Q: What does PET-OMat-S (machine-learned potential) give for Cu2Si (P63/mmc) (at 6 GPa)?
A: The average volume per atom is 12 Å^3/atom.

Task: estimate the EAM (force field) result for Co₂Ni₃CuAl₆ (Cm) (uniaxial strain ∥ [001]: -3%).
Answer: average volume per atom 13 Å^3/atom

Task: estimate the SevenNet-l3i5 (machine-learned potential) result for Mo₂Si₅C₇ (R3m).
Answer: average volume per atom 11 Å^3/atom

Task: estimate the PET-OMat-S (machine-learned potential) result for Sc2MnAlO6 (P4/mmm) (at 8 GPa).
Answer: average volume per atom 10 Å^3/atom

Task: estimate the PBEsol result for chalcopyrite CdSnSb₂.
Answer: average volume per atom 34 Å^3/atom

Q: What does PBE give for BiScO₃ (bismuth scandate) (R3c) (biaxially strained by -1.5% in the (0001) plane)?
A: The average volume per atom is 14 Å^3/atom.
Experimentally, unstrained BiScO3 (C2) has a volume of 13.73 Å³/atom (diffraction).

Q: What does r2SCAN give for Al₄HfZrC₅ (R3m) (biaxially strained by +0.75% in the (0001) plane)?
A: The average volume per atom is 12 Å^3/atom.

Task: estimate the PBE result for LuZrPtAu3 (Cm) (at 8 GPa).
Answer: average volume per atom 18 Å^3/atom

Q: What does MACE-MPA-0 (machine-learned potential) give for SrV2As2 (P-3m1)?
A: The average volume per atom is 22 Å^3/atom.

Q: What does PET-OMat-S (machine-learned potential) give for GaScO₃ (R-3) (uniaxial strain ∥ [11-20]: -0.75%)?
A: The average volume per atom is 11 Å^3/atom.

Task: estimate the PBE result for beta-NaFeO2-type magnesium silicon nitride (uniaxial strain ∥ [100]: -1%).
Answer: average volume per atom 11 Å^3/atom

Task: estimate the PBEsol+D3 result for In2GaAs3 (I-4m2).
Answer: average volume per atom 26 Å^3/atom

Q: What does PBE give for Y2NAs (P3m1)?
A: The average volume per atom is 25 Å^3/atom.

Q: What does r2SCAN give for TaNb₂W₃ (Pm)?
A: The average volume per atom is 17 Å^3/atom.

Task: estimate the PBEsol result for GeSiS4 (I-4) (+1% biaxial strain in the (001) plane).
Answer: average volume per atom 23 Å^3/atom

Q: What does MACE-MPA-0 (machine-learned potential) give for PbHg2ZnTe4 (Aem2)?
A: The average volume per atom is 38 Å^3/atom.

Task: estimate the PBEsol result for WMoO₆ (P4/mmm) (under 8 GPa pressure).
Answer: average volume per atom 13 Å^3/atom

Task: estimate the PET-OMat-S (machine-learned potential) result for ZrMo₂ Laves phase.
Answer: average volume per atom 18 Å^3/atom
Experimentally, it has a volume of 18.36 Å³/atom (diffraction).

Task: estimate the PET-OMat-S (machine-learned potential) result for TaAs (P-6m2).
Answer: average volume per atom 18 Å^3/atom

Q: What does PET-MAD-S 1.6 (machine-learned potential) give for CdSnHg₂S₄ (Pmmm)?
A: The average volume per atom is 22 Å^3/atom.

Q: What does optB86b-vdW give for HfTiGe2 (Cmmm)?
A: The average volume per atom is 17 Å^3/atom.

Q: What does PET-OMAD-S (machine-learned potential) give for In₂NSb (P-4m2)?
A: The average volume per atom is 24 Å^3/atom.

Task: estimate the PBEsol result for fcc rhodium metal.
Answer: average volume per atom 14 Å^3/atom
In experiments on it, the volume is 13.75 Å³/atom (diffraction).

Task: estimate the PBE result for Nb₂AlC MAX phase (biaxially strained by -3% in the (11-20) plane).
Answer: average volume per atom 14 Å^3/atom

Task: estimate the PBEsol result for GeSb₂Te₄ (GST124) (R-3m) (biaxially strained by -2.4% in the (0001) plane).
Answer: average volume per atom 28 Å^3/atom

Task: estimate the MACE-MPA-0 (machine-learned potential) result for InGaO₃ (R32).
Answer: average volume per atom 12 Å^3/atom
Experimentally, InGaO3 (P63/mmc) has a volume of 11.42 Å³/atom (diffraction).

Q: What does PBEsol give for LaYS₃ (lanthanum yttrium sulfide) (P3m1) (uniaxial strain ∥ [11-20]: +0.5%)?
A: The average volume per atom is 24 Å^3/atom.

Task: estimate the GFN1-xTB (tight binding) result for TaMo₃S₈ (Pmm2) (remark: doubtful: it relaxed to a cell whose proportions differ from the given one's by over 8%).
Answer: average volume per atom 17 Å^3/atom

Q: What does LDA give for MgCd₂ZnS₄ (Pm) (biaxially strained by +1.2% in the (001) plane)?
A: The average volume per atom is 22 Å^3/atom.

Task: estimate the PBEsol result for HgPtF6 (R-3m) (remark: doubtful).
Answer: average volume per atom 15 Å^3/atom

Task: estimate the PBEsol result for BaCl₂ (barium chloride) (Pnma).
Answer: average volume per atom 28 Å^3/atom
Experiment gives BaCl2 (Pnma) a volume of 29.24 Å³/atom (diffraction).

Task: estimate the SCAN result for MnCo (Pm-3m) (-3% biaxial strain in the (111) plane).
Answer: average volume per atom 11 Å^3/atom